DFT results

DFT-r2SCAN predicts that CeIrGe3 (I4mm) has a magnetization M of 0.14 Bohr magnetons per atom.

DFT-r2SCAN gives Ti2Ir2Co2ZnGa (P-4m2) an incompressibility of 201 GPa.

In experiments on BaTiO3 (Pm-3m), the volume is 12.89 Å³/atom (diffraction). DFT-PBEsol predicts that cubic BaTiO3 has a mean atomic volume of 12.5 Å³/atom.

SG4 gives ordered BeZn0.5Cd2.5S4 (C2) a mean atomic volume of 20.8 Å³/atom.

mBJ gives Sr3WO6 (Fm-3m) (in the Ba3WO6 lattice) (remark: doubtful) a directional harmonic mean hole mass ⟨1/m_h*⟩⁻¹ of 2.622 m_0.

DFT-HSE06 gives La2MnCo3P4 (P-4m2) a second-order elastic constant C33 of 183.1 GPa, a second-order elastic constant C44 of 115.8 GPa, a Voigt-Reuss-Hill Poisson ratio ν_VRH of 0.247, an aggregate compressional wave velocity V_P of 6.080 km s⁻¹, a S-wave velocity of the polycrystalline material of 3.525 km s⁻¹ and an elastic Debye temperature θ_D of 473.9 K.

TASK predicts that Cs2SF2Br4 (I4/mmm) has an electron effective mass m* of 1.07 m_0.

SevenNet-l3i5 (machine-learned potential) gives Zr2Hf2C3N (R-3m) an incompressibility of 232 GPa.

PET-MAD-S 1.6 (machine-learned potential) predicts that Cd5HgS3Te3 (Cm) (biaxial ε_∥ = -1.6%, (001) plane) has a mean atomic volume of 29.7 Å³/atom.

GFN1-xTB (tight binding) predicts that In7P5As2 (I-4m2) has a second-order elastic constant C44 of 26.50 GPa, a Voigt-Reuss-Hill Poisson ratio ν_VRH of 0.348, a calculated Vickers hardness (empirical relation) of 3.216 GPa, an aggregate compressional wave velocity V_P of 4.334 km s⁻¹, a S-wave velocity of the polycrystalline material of 2.091 km s⁻¹ and an elastic Debye temperature θ_D of 233.3 K.

DFT-PBEsol gives Ni2AuIn (P4/mmm) (biaxial ε_∥ = +0.75%, (100) plane) an electronic DOS in a window of about ±0.2 eV centered on the Fermi energy of 0.319 states/eV per atom, an avg. Fermi velocity v_F of 3.835 10⁵ m/s, an energy difference ΔE with respect to the unstrained lattice of 0.982 meV atom⁻¹ and an avg. in-plane stress (+ = tension) of 1.670 GPa.

DFT-r2SCAN gives Lu2Ge2O5 (P-3m1) (in the Sc2Ge2O5 lattice) a directional harmonic mean hole mass ⟨1/m_h*⟩⁻¹ of 1.159 m_0 and a median optical excitation energy of 5.340 eV.

DFT-HSE06 gives LaRu2Zn2C (P4/mmm) a lowest q = 0 optical phonon frequency ν_opt (minus sign if imaginary) of 110.4 cm-1.

DFT-PBEsol gives Mn3AsCl2Br (Pm) (biaxial ε_∥ = -1.5%, (010) plane) a unit cell dimension a of 6.605 Å, a unit-cell parameter b of 3.907 Å, a unit-cell parameter c of 7.281 Å, a D_calc of 3.451 g/cm^3, an average nearest-neighbor distance of 2.418 Å and a shortest As nearest-neighbour distance of 2.441 Å.

vdW-DF2 gives MgPb3S4 (R-3m) a mean atomic volume of 26.6 Å³/atom.

DFT-r2SCAN predicts that Eu3SnZnTe5 (R3m) (at 2 GPa) has a magnetization M of 2.10 Bohr magnetons per atom.

DFT-r2SCAN predicts that Si3Sb4 (P-43m) has an electronic DOS in a window of about ±0.2 eV centered on the Fermi energy of 0.098 states/eV per atom, a modulus of rigidity (Hill average) of 27.09 GPa, an E_Hill of 68.24 GPa, a second-order elastic constant C11 of 76.94 GPa, a second-order elastic constant C12 of 32.41 GPa and a second-order elastic constant C44 of 30.89 GPa.

MS0 gives MgIn2SiN4 (I-42m) (+2.4% biaxial strain parallel to (001), zero out-of-plane strain) a theoretical electronic band gap of 1.33 eV.

r²SCAN+rVV10 gives TaWCo3Ni3 (Amm2) (remark: doubtful: it includes the strain energy of another functional's geometry) a heat of formation of -0.09 eV atom⁻¹.

vdW-DF3-opt2 gives TaV2Si6 (C222) (biaxial ε_∥ = -1.5%, (001) plane) an electronic DOS in a window of about ±0.2 eV centered on the Fermi energy of 0.513 states/eV per atom, an energy difference ΔE with respect to the unstrained lattice of 7.992 meV atom⁻¹ and an avg. in-plane stress (+ = tension) of -6.429 GPa.

DFT-PBEsol predicts that Ag2NiAl3 (P3m1) (remark: doubtful) has an electronic DOS in a window of about ±0.2 eV centered on the Fermi energy of 0.362 states/eV per atom.

DFT (LDA) gives Mn2V3AlS8 (R-3m) (on the lattice of Mn2Cr3AlS8) a theoretical electronic band gap of 0.00 eV.

DFT-PBEsol predicts that CdZn5Se4Te2 (P31m) (biaxial ε_∥ = +0.8%, (0001) plane) has a mean atomic volume of 25.4 Å³/atom.

HSE06+D3 predicts that C14H14N4O6 (P-1) (at 2 GPa) has a longest N–X distance (X = first-shell neighbor) of 1.102 Å and a relative volume variation of -8.670 %.